Calculated properties

formula & space group & system & theory & remark & result & expt. \\
\hline
InHF$_{2}$ & No. 123 & point defect V$_\text{H}^{0}$, relative to the pure elements, supercell of 32 atoms & SevenNet-l3i5 (machine-learned potential) & - & formation energy -0.60 eV & - \\
GeSi$_{2}$N$_{4}$ & No. 6 & point defect V$_\text{Si}^{0}$ (site 1 of 4), 28-atom host supercell & PBEsol & doubtful & largest local magnetic moment (spin contribution) 0.659 Bohr magnetons & - \\
hexagonal Ta$_{5}$Si$_{3}$ & No. 193 & - & PBEsol & - & unit-cell parameter a 7.463 Å; unit-cell parameter c 5.220 Å & a = 7.474 Å \\
Cu3Au-type MnPt$_{3}$ & - & (111) surface, 6.8 Å thick layer & PBE & - & N(E) within ~0.2 eV of E$_{F}$ 1.078 states/eV per atom; degree of spin polarisation around E$_{F}$ -6.01 %; largest local magnetic moment (spin contribution) 4.059 Bohr magnetons & - \\
Hf$_{2}$WNbO$_{8}$ & Pm, no. 6 & - & r2SCAN & - & atomic volume 12.1 Å³ per atom & - \\
W$_{2}$CoNi & No. 47 & - & MACE-MPA-0 (machine-learned potential) & - & atomic volume 13.2 Å³ per atom & - \\
NbW$_{2}$MoS$_{8}$ & No. 25 & point defect V$_\text{W}^{0}$ (site 2 of 2), relative to the pure elements, supercell of 24 atoms & r2SCAN+SOC & doubtful: it includes the strain energy of another functional's geometry & formation energy 6.64 eV & - \\
Tl$_{2}$O & - & point defect N$_\text{O}$ in a sheet, 25% N substitution & LDA & - & WF 4.91 eV & - \\